First-principles data

| formula | space group | system | method | remark | result | experiment |
|---|---|---|---|---|---|---|
| spinel tin nitride | - | - | vdW-DF3-opt2 | - | ΔEf 0.07 eV atom⁻¹ | - |
| cubic potassium osmium oxide KOs2O6 | Fd-3m | - | GGA-PBEsol | - | average volume per atom 14.3 Å3/atom | volume 14.25 Å³/atom (diffraction) |
| hexagonal Nd3Ga3Ge2O10S3 | P-62c | structure from r2SCAN relaxation | B3LYP | 4f levels left out | calculated band gap 4.90 eV | - |
| layered perovskite lanthanum dititanate | P2_1 | - | LAK | - | ΔEf -3.65 eV atom⁻¹ | - |
| rocksalt calcium telluride | Fm-3m | - | AM05 | - | average volume per atom 31.6 Å3/atom | volume 31.93 Å³/atom (diffraction) |
| PbFCl-type strontium fluorochloride | - | - | DFT-LDA | - | C33 91.3 GPa; C44 32.5 GPa; C66 36.1 GPa | C33 76.8 GPa (ultrasonic and Brillouin scattering), C44 28.7 GPa (ultrasonic and Brillouin scattering), C66 31.5 GPa (ultrasonic and Brillouin scattering) |
| rhombohedral potassium magnesium carbonate | R-3m | - | DFT-LDA | - | C33 72.2 GPa; C44 8.0 GPa; C66 68.3 GPa | - |
| ferroelectric sodium nitrite | - | - | B3LYP | - | average volume per atom 13.7 Å3/atom | volume 13.00 Å³/atom (30 K, diffraction) |
| cubic magnesium sulfide | F-43m | - | GGA-PBEsol | - | ΔEf -1.40 eV atom⁻¹ | MgS (Fm-3m): formation enthalpy -346 kJ/mol (298.15 K) |
| Nowotny chimney-ladder Mn15Si26 | - | - | r2SCAN+rVV10 | - | average volume per atom 11.6 Å3/atom | volume 12.18 Å³/atom (diffraction) |
| orthorhombic cesium zinc tin selenide Cs2ZnSn3Se8 | P2_12_12_1 | lattice parameters and atomic positions from r2SCAN+rVV10 | r2SCAN+rVV10 with independent particles and HSE06's gap, where absorption reaches 1 per μm | - | calculated opt. band gap 2.14 eV | band gap 2.12 eV (orthorhombic) |
| orthorhombic cobalt orthosilicate | Pnma | - | DFT-LDA | - | K0 168 GPa | bulk modulus 150.2 GPa (olivine) |
| monoclinic strontium yttrium niobate | P2_1/c | - | GGA-PBE | - | low-frequency dielectric constant 37.4 | static permittivity 32 (ceramic, microwave frequency) |
| Pb2(VO)3(SeO3)5 | Pnma | - | BLYP | it relaxed far from the starting structure | average volume per atom 16.7 Å3/atom | volume 14.74 Å³/atom (293 K, diffraction) |
| KLuW2O8 | C2/c | - | AM05 | - | calculated Eg^dir 3.53 eV | - |
| D024 HfPd3 | - | - | PET-OMat (a learned potential that was trained on PBE), at its own relaxed structure and not DFT's | - | average volume per atom 16.1 Å3/atom | volume 15.57 Å³/atom (diffraction) |
| cubic scandium oxide | Ia-3 | - | AM05 | - | C33 277 GPa; C44 88.2 GPa; C66 88.2 GPa | - |
| 2MC-Sb5O7I | - | - | r²SCAN | - | cohesive energy 3.91 eV atom⁻¹ | - |
| LiMnPO4 | Pnma | - | PBE+U | - | ΔEf -2.55 eV atom⁻¹ | - |
| Cr2O3 | R-3c | - | r2SCAN+D4 | - | K0 239 GPa | bulk modulus 238 GPa (corundum type, Birch-Murnaghan fit, K' fixed at 4) |
| tetragonal rubidium lead bromide RbPb2Br5 | I4/mcm | lattice parameters and atomic positions from r2SCAN+rVV10 | evGW0 | - | calculated Eg^dir 5.02 eV | optical gap 3.47 eV (polarized optical absorption edge) |
| RbSb | P212121 | - | HSE | - | ΔEf -0.49 eV atom⁻¹ | formation enthalpy -100 kJ/mol (298.15 K, National Bureau of Standards selected value) |
| β-dimolybdenum nitride | - | - | rVV10 | - | average volume per atom 12.4 Å3/atom | volume 11.76 Å³/atom (diffraction) |
| hexagonal niobium diboride | - | - | revPBE | - | lattice parameter along the a axis 3.121 Å; length of lattice vector c 3.337 Å | a = 3.11, c = 3.27 Å (C32 (AlB2 type)) |
| orthorhombic gadolinium monosilicide | Pnma | - | RPBE | - | Gd spin magnetic moment ms 7.05 μB | - |
| CrB-type niobium monoboride | - | - | PBE+D3 | - | average volume per atom 11.2 Å3/atom | volume 11.39 Å³/atom (diffraction) |
| CrS | C2/c | - | vdW-DF3-opt2 | - | calculated band gap 0.00 eV | - |
| orthorhombic Ce-Pt compound CePt | Cmcm | - | AM05 | - | net spin moment 0.20 μB/atom | - |
| orthorhombic europium(III) fluoride | - | - | PBE0 | - | Eu spin magnetic moment ms 5.89 μB | - |
| orthorhombic NaGe3P3 | Pmc2_1 | - | MS2 | - | average volume per atom 22.5 Å3/atom | volume 22.51 Å³/atom (93 K, diffraction) |
| monoclinic Na2ZnGe2S6 | Cc | - | PBE0 | - | calculated Eg^dir 4.21 eV | band gap 3.25 eV |
| chalcopyrite zinc silicon phosphide | - | - | PBE0 | - | C33 146 GPa; C44 75.5 GPa; C66 72.7 GPa | - |